Q: What does PBE0 give for hcp Y?
A: The elastic stiffness coefficient c33 is 102 GPa, the elastic stiffness coefficient c44 is 32.2 GPa and the elastic stiffness coefficient c66 is 29.4 GPa.
Experiment gives it a C33 of 76.9 GPa, a C44 of 24.3 GPa (295 K, measured values compiled by Hearmon) and a C66 of 24.7 GPa (hexagonal, single crystal, 298 K).

Task: estimate the LAK result for CdCl2-type NiI2 (R-3m, no. 166).
Answer: cell volume per atom 33 Å³ per atom

Task: estimate the PBE+D3 result for orthorhombic CrOCl (Pmmn, no. 59).
Answer: spin moment of chromium 2.34 μB

Q: What does MS2 give for trirutile Ta2NiO6?
A: The formation energy per atom is -2.5 eV/atom.

Q: What does r2SCAN0 give for Nb3Br8 (R-3m)?
A: The calculated E_gap is 2.2 eV.
Measurements on Nb3Br8 (R-3m) find an optical gap of 0.37 eV (layer-dimerized low-temperature phase, single crystal, FTIR transmission spectroscopy).

Task: estimate the PBE+D3 result for Eu3In2P4 (Pnnm).
Answer: formation energy per atom -0.9 eV/atom

Task: estimate the r2SCANh result for cubic Bi4Si3O12 (I-43d, no. 220) (remark: of the electrons alone, at long wavelengths).
Answer: refractive index n 1.94 and birefringence 0.000
Experimentally, it has a refractive index of 2.05 (eulytine, at 589 nm).

Q: What does HSE06 with spin-orbit coupling give for cubic W2ZrO8 (P2_13, no. 198) (on the r2SCAN structure)?
A: The calculated E_gap is 5.2 eV.
Measurements on it find a band gap of 4.0 eV (powder).

Q: What does HSEsol give for BaSnS2 (P21/c)?
A: The calculated E_gap is 2.2 eV.
In experiments on it, the band gap is 2.4 eV (monoclinic).

Task: estimate the BLYP result for alpha-KHF2 (I4/mcm, no. 140).
Answer: highest phonon frequency as q → 0 including the nonanalytic term 1656 cm-1

Task: estimate the vdW-DF-cx result for tetragonal Na3PS4.
Answer: calculated minimum direct band gap 2.18 eV
Experiment gives it a band gap of 4.05 eV (powder, UV-vis diffuse reflectance).

Q: What does HISS give for pyrochlore Ti2Y2O7 (on the r2SCAN structure)?
A: The calculated E_gap is 5.3 eV.

Q: What does r2SCAN0 give for cubic BaB6 (Pm-3m, no. 221)?
A: The calculated minimum direct band gap is 1.12 eV.

Task: estimate the PBE+D3 result for 3R-ZrCl2 (R3m, no. 160).
Answer: unit cell dimension a 3.375 Å and unit-cell parameter c 19.294 Å
As measured, it has a = 3.38 Å (3-layer polytype).

Q: What does revPBE+D3 give for monoclinic Ba6SbB3S12 (P2_1/c, no. 14)?
A: The cell volume per atom is 25 Å³ per atom.
Experiment gives Ba6SbB3S12 (P21/c) a volume of 25.59 Å³/atom (293 K, diffraction).

Task: estimate the r2SCAN meta-GGA result for cubic SrF2 (Fm-3m, no. 225).
Answer: cohesive energy per atom 5.42 eV/atom
In the lab, it shows a cohesive energy of 367.1 kcal/mol.